Computed values

At the HSE06+D3 level, GeH3Cl [Cmc21] (at a pressure of 2 GPa) shows an average volume per atom of 14.1 Å3/atom.

According to evGW0@r²SCAN, BClBrI [P21/m] (+0.5% (010) biaxial strain) has a calculated lowest direct bandgap of 6.902 eV.

According to DFT (PBEsol), Pd3BaGe [Imma] has a Debye temperature from elastic constants of 227.1 K.

At the DFT-LDA level, GaIn3Se3S [R3m] shows an effective mass of electrons of 0.08 mₑ.

According to MVS, Ir3Cr [P63/mmc] (uniaxial strain ε = +2.25% along [0001]) has a calculated electronic band gap of 0.00 eV.

According to DFT (PBEsol), Be2CaNa2F8 [R-3m] has an average volume per atom of 11.1 Å3/atom.

According to r2SCAN meta-GGA, SnAu2SrSe4 [I222] has an enthalpy of formation of -0.77 eV atom⁻¹.

At the MGGAC level, MnVBaP2 [I-4m2] (-2.25% (001) biaxial strain) (remark: doubtful) shows a total magnetic moment per atom of 0.36 μB per atom.

According to rVV10, SiH3F2NOS [P-1] (at a pressure of 0.5 GPa) (remark: doubtful) has a hole effective mass (harmonic mean over directions) of 5.145 mₑ.

According to r2SCAN meta-GGA, InTe [Fm-3m] (-2.4% uniaxial strain along [111]) has an average volume per atom of 30.0 Å3/atom. Measurements on unstrained InTe (Fm-3m) find a volume of 29.22 Å³/atom (diffraction).

At the rev-vdW-DF2 level, TeSe2 [Pa-3] shows a DOS near EF (about ±0.4 eV) of 0.439 states/eV per atom and a total-energy difference E − E_P41212 of 39.45 meV/atom.

According to DFT (PBEsol), Mn4HgGaC2 [P-6m2] has an average volume per atom of 11.5 Å3/atom.

According to r2SCAN meta-GGA, IrRb2Cl2Br4 [I4/mmm] has a calculated electronic band gap of 0.00 eV.

At the rVV10 level, 1T-SnSe2 [P-3m1] shows an enthalpy of formation of -0.30 eV atom⁻¹. Measurements on it find a formation enthalpy of -124.7 kJ/mol (298 K).

At the HISS+SOC level, CdS [P3m1] (constrained to the HgS lattice) shows an effective mass of electrons of 0.19 mₑ. Experiment gives unstrained CdS (P63mc) an electron mass of 0.2 m_e (300 K).

At the r²SCAN+D3(BJ) level, WSBr4 [P-1] shows a calculated lowest direct bandgap of 1.590 eV.

According to PET-OMat-S (machine-learned potential), W3TiHf2C2 [P3m1] has an average volume per atom of 15.0 Å3/atom.

According to HSE06+D3, GeF4 [C2/c] (+3% (010) biaxial strain) has an average volume per atom of 16.3 Å3/atom. As measured, unstrained GeF4 (I-43m) has a volume of 16.50 Å³/atom (diffraction).

According to DFT-LDA, SiS2 [Pa-3] has an average volume per atom of 15.1 Å3/atom. Measurements on SiS2 (I-42d) find a volume of 21.34 Å³/atom (diffraction).

According to DFT (PBEsol), Sn5Al6 [R-3c] has a C33 of 121.0 GPa, a C44 of 27.65 GPa, a Poisson's ratio νH in the Hill approximation of 0.265, a longitudinal wave speed cL in a polycrystal of 4.573 km s⁻¹, a polycrystalline shear wave velocity of 2.585 km s⁻¹ and a Debye temperature from elastic constants of 294.0 K.

At the r2SCAN meta-GGA level, Ni7Fe3 [C2/m] shows a length of lattice vector a of 12.76 Å, a b of 3.534 Å, a cell length c of 4.964 Å, a density of 8.781 g/cc, an average nearest-neighbor distance ⟨dNN⟩ of 2.463 Å and an interaxial angle β in the conventional cell of 102.1 deg.

According to HSE06 hybrid DFT, 3R-CuLaO2 (+1.5% (11-20) biaxial strain) has an effective mass of electrons of 0.72 mₑ.

At the PET-OMat-S (machine-learned potential) level, Al3PtTi2 [Cmmm] shows a bulk modulus B0 of 128 GPa.

According to HSE06+D3, Mg3Sn2ZnO6 [P4mm] (at 6 GPa) has a calculated electronic band gap of 2.38 eV.